19H-SiC in P3m1 (-0.5% biaxial strain in the (10-10) plane) was studied in HSE06@PBE, where its calculated minimum direct band gap equals 4.146 eV. Experiment gives unstrained SiC (cubic, F-43m) a smallest direct gap of 6.0 eV (300 K). Br2 Mn1 in C2/m was studied in GGA-PBE, where its largest on-site spin moment equals 4.287 μB. When Br2 Mn1 (trigonal, P-3m1) is measured, the ordered moment is 5 μB (for Mn, 1.35 K). Within LDA, ordered Ge0.25Si0.75C in P3m1 is found to have an average volume per atom of 10.6 Å³/atom. SrCaGaTaO6 in I-4 (+1.2% biaxial strain in the (001) plane) was studied in r²SCAN (remark: doubtful), where its direction-averaged hole mass m_h (harmonic mean) equals 1.852 mₑ. Within r²SCAN, Al1 Ge1 Na1 in F-43m is found to have a compression modulus of 51 GPa. Within r2SCAN+D3(BJ), trigonal Se (+1% biaxial strain in the (0001) plane) is found to have an electron effective mass of 0.24 mₑ. Within PW91, a sheet of ZrSSe (remark: without LO-TO splitting) is found to have a maximum zone-center phonon frequency (no LO-TO splitting) of 313 1/cm. Within GGA-PBEsol, WVC2 in Pmm2 (+2.4% shear strain between [001] and [100]) is found to have a density of states within about 0.2 eV of the Fermi energy of 0.742 states/eV per atom, a Fermi-surface average of v_F of 2.956 10⁵ m/s, an energy difference ΔE with respect to the unstrained lattice of 3.314 meV/atom and a shear stress σ_s of 4.582 GPa. Within GGA-PBE, ordered Hf0.5Ti0.5Ta0.5Nb0.5O4 in Cmm2 is found to have a unit-cell edge length a of 6.802 Å, a cell length b of 6.809 Å, a length of lattice vector c of 6.214 Å, a mass per unit volume of 7.250 g cm⁻³ and a mean nearest-neighbour (NN) spacing of 2.029 Å. ordered W0.5Mo0.5S1.5Se0.5 in P3m1 (-1.5% biaxial strain in the (0001) plane) was studied in PBE+D3(BJ), where its lattice strain Δd/d_0 of the (0001) planes equals 0.520 %. Within B3LYP, Al3GaSb4 in P-43m (at 1.5 GPa) is found to have a calculated electronic band gap of 1.59 eV. Rb2Zn3GeAs4 in C222 (+2% biaxial strain in the (001) plane, other dimensions held) was studied in GGA-PBEsol, where its energy difference ΔE with respect to the unstrained lattice equals 3.277 meV/atom and its average in-plane stress (tensile positive) equals 1.182 GPa. Within GGA-PBE, ordered CsTa0.5Nb0.5O3 in Pmm2 (-2.4% biaxial strain in the (001) plane) is found to have an average volume per atom of 18.2 Å³/atom. Hg2 S6 Te1 Zn5 in R3m was studied in SevenNet-l3i5 (machine-learned potential), where its formation energy per atom equals -0.53 eV/atom. Lu1 O4 Ta1 in P-4m2 was studied in GGA-PBE, where its direction-averaged hole mass m_h (harmonic mean) equals 1.458 mₑ. Within r²SCAN, Cd1 Ge2 O7 Sn1 in C2 (+2% uniaxial strain along [100]) is found to have a first-shell O bond distance (max.) of 1.772 Å and an average Poisson strain of -0.691 %. cubic AlAs (+1.5% shear strain between [001] and [110]) was studied in GGA-PBE, where its ε(0) equals 11.6. Experiment gives unstrained AlAs (zincblende, F-43m) a static permittivity of 10.1 (300 K). In2 Sr1 in P63/mmc (-1% uniaxial strain along [1-100]) was studied in GGA-PBE, where its unit-cell edge length a equals 5.065 Å, its length of lattice vector c equals 8.163 Å, its mass per unit volume equals 5.772 g cm⁻³, its mean nearest-neighbour (NN) spacing equals 3.131 Å, its shortest In–neighbor distance in the first coordination shell equals 3.011 Å and its first-shell In bond distance (max.) equals 3.813 Å. Within PBE+D3(BJ), O4 Sn3 Zn1 in Pmm2 (Pmm2 order with 45% unlike pairs) is found to have a calculated electronic band gap of 0.60 eV. Within GLLB-SC, Hf1 S2 Se2 Sn1 in P3m1 (-4.5% biaxial strain in the (0001) plane) is found to have a calculated electronic band gap of 0.56 eV. Co1 Mn1 Sb4 in P2/m was studied in GGA-PBEsol, where its formation energy per atom equals -0.12 eV/atom. Within TPSS, Ba2 In1 O6 Ta1 in P4/mmm is found to have an average volume per atom of 14.6 Å³/atom. Within GGA-PBEsol, Mn2Sb in P4/nmm (spins ferromagnetic) is found to have a formation energy per atom of 0.13 eV/atom. In experiments on Mn2Sb (P4/nmm), the formation enthalpy is -27.6 kJ/mol (powder, 298 K, high-temperature direct synthesis calorimetry). Within rev-vdW-DF2, Janus MoSSe (on the lattice of GeSSe) (remark: doubtful) is found to have a density of states within about 0.2 eV of the Fermi energy of 0.427 states/eV per atom.